{"compound": "germanium(II) telluride (GeTe)", "system": "two-dimensional crystal", "method": "rSCAN", "electron affinity (EA) [eV]": 3.4}
{"compound": "TaScBa2O6", "space_group": "No. 25", "system": "under uniaxial strain of -3% in the [100] direction", "method": "r2SCAN meta-GGA", "calculated smallest direct gap [eV]": 2.213, "measured": "unstrained TaScBa2O6 (Fm-3m): band gap 4.66 eV (powder, diffuse reflectance)"}
{"compound": "SnZrHfSiSe8", "space_group": "No. 47", "method": "MACE-MPA-0 (machine-learned potential)", "volume [Å³/atom]": 26}
{"compound": "OsCaO3", "space_group": "No. 140", "system": "under uniaxial strain of +0.75% in the [110] direction", "method": "GGA-PBE", "avg. transverse strain ε_T [%]": -0.187}
{"compound": "SnEuO2S", "space_group": "No. 123", "method": "MACE-MPA-0 (machine-learned potential)", "remark": "without LO-TO splitting", "highest phonon wavenumber at q = 0 (without LO–TO splitting) [cm-1]": 582}
{"compound": "Mn4WVTi2", "space_group": "No. 166", "method": "GGA-PBEsol", "N(E) within ~0.2 eV of E_F [states/eV per atom]": 0.605, "spin polarization near the Fermi level [%]": -17.36, "maximum local spin moment [Bohr magnetons]": 0.184}
{"compound": "germanium(II) selenide (GeSe)", "system": "two-dimensional crystal", "method": "GGA-PBE", "calculated smallest direct gap [eV]": 0.835}
{"compound": "InLa3C", "space_group": "No. 221", "method": "MACE-MPA-0 (machine-learned potential)", "polycrystalline shear modulus in the Voigt-Reuss-Hill approximation [GPa]": 28.99, "aggregate Young's modulus Y (VRH) [GPa]": 73.13, "stiffness matrix element C11 [GPa]": 89.79, "stiffness matrix element C12 [GPa]": 31.71, "stiffness matrix element C44 [GPa]": 28.96, "ν (Hill average)": 0.261}
{"compound": "ordered MoS0.25Se1.75", "space_group": "No. 6", "system": "(001) in-plane biaxial strain of +1.5%, no out-of-plane cell relaxation", "method": "r2SCAN meta-GGA", "calculated smallest direct gap [eV]": 1.226}
{"compound": "Al2GaInS6", "space_group": "No. 146", "method": "MACE-MPA-0+D3(BJ) (machine-learned potential)", "volume [Å³/atom]": 18}
{"compound": "ordered InAs0.5P0.5", "space_group": "No. 115", "method": "PET-OMAD-S (machine-learned potential)", "remark": "without LO-TO splitting", "highest phonon wavenumber at q = 0 (without LO–TO splitting) [cm-1]": 297}
{"compound": "Al2NP", "space_group": "No. 160", "method": "PBE+D3(BJ)", "remark": "without LO-TO splitting", "highest phonon wavenumber at q = 0 (without LO–TO splitting) [cm-1]": 646}
{"compound": "ordered Sc2Se0.5Te2.5", "space_group": "No. 8", "system": "P = 4 GPa", "method": "r2SCAN+D3(BJ)", "calculated smallest direct gap [eV]": 0.373}
{"compound": "Pb2SSe", "space_group": "P4/mmm", "method": "GGA-PBEsol", "remark": "without LO-TO splitting", "highest phonon wavenumber at q = 0 (without LO–TO splitting) [cm-1]": 104}
{"compound": "D0a Ni3Nb", "method": "PET-MAD-S 1.6 (machine-learned potential)", "volume [Å³/atom]": 12, "measured": "volume 12.44 Å³/atom (diffraction)"}
{"compound": "SbNbBi2I2", "space_group": "No. 187", "method": "GGA-PBE", "remark": "doubtful: it includes the strain energy of another functional's geometry", "heat of formation [eV per atom]": 0.2}
{"compound": "platinum disulphide (PtS2)", "space_group": "No. 205", "method": "r2SCAN meta-GGA", "remark": "doubtful: it includes the strain energy of another functional's geometry", "heat of formation [eV per atom]": -0.2, "measured": "PtS2 (P-3m1): formation enthalpy -108.8 kJ/mol"}
{"compound": "ordered Si0.5Ge0.5", "space_group": "No. 166", "system": "under biaxial strain of -0.5% in the (11-20) plane", "method": "GGA-PBEsol", "lowest Γ-point phonon frequency excluding acoustic modes (imaginary reported as negative) [cm-1]": 73.20}
{"compound": "dipalladium silicide (Pd2Si)", "space_group": "No. 58", "method": "r2SCAN meta-GGA", "volume [Å³/atom]": 15, "measured": "Pd2Si (P-62m): volume 13.94 Å³/atom (diffraction)"}
{"compound": "ordered ZnSe0.5S0.5", "space_group": "No. 156", "system": "P3m1 chemical order, 38% hetero-pairs", "method": "Stillinger-Weber (force field)", "volume [Å³/atom]": 21}
{"compound": "Zn4P2S", "space_group": "No. 123", "method": "PBE+D3", "remark": "without LO-TO splitting", "highest phonon wavenumber at q = 0 (without LO–TO splitting) [cm-1]": 314}
{"compound": "ordered Sn0.125Si0.875C", "space_group": "No. 6", "system": "+4.5% shear, axes [010] and [001]", "method": "GGA-PBE", "static ε_r": 11}
{"compound": "TiNbSiGe", "space_group": "Pmm2", "system": "-1% biaxial strain in the (001) plane", "method": "r2SCAN meta-GGA", "calculated band gap [eV]": 0.0}
{"compound": "Tl3Ge", "space_group": "No. 194", "method": "GGA-PBEsol", "heat of formation [eV per atom]": 0.2}
{"compound": "CoPt2Cu", "space_group": "R3m", "method": "GGA-PBEsol", "volumetric mass density [g/cc]": 16.03, "average nearest-neighbour interatomic distance [Å]": 2.549, "a-axis lattice constant [Å]": 2.676, "average Cu-site bond length (12 nearest neighbors) [Å]": 2.620}
{"compound": "Cu3Ni", "space_group": "No. 67", "method": "GGA-PBEsol", "N(E) within ~0.2 eV of E_F [states/eV per atom]": 0.655, "spin polarization near the Fermi level [%]": -27.10, "maximum local spin moment [Bohr magnetons]": 0.237}
{"compound": "AlIn2P2As", "space_group": "No. 156", "method": "GW (G0W0 from PBE)", "calculated band gap [eV]": 1.3}
{"compound": "AlInSbAs", "space_group": "No. 25", "system": "fixed InGaSbAs cell", "method": "PET-MAD-S 1.6 (machine-learned potential)", "bulk modulus K [GPa]": 55}
{"compound": "L12 AuCu3", "space_group": "No. 221", "method": "AM05", "volume [Å³/atom]": 13, "measured": "volume 13.08 Å³/atom (diffraction)"}
{"compound": "Ti6O", "space_group": "P-31m", "method": "GGA-PBEsol", "N(E) within ~0.2 eV of E_F [states/eV per atom]": 0.747}
{"compound": "CuCo", "space_group": "No. 166", "method": "GGA-PBEsol", "heat of formation [eV per atom]": 0.1}
{"compound": "ordered Ta0.5Nb0.5N", "space_group": "No. 156", "method": "GGA-PBE", "heat of formation [eV per atom]": -0.8}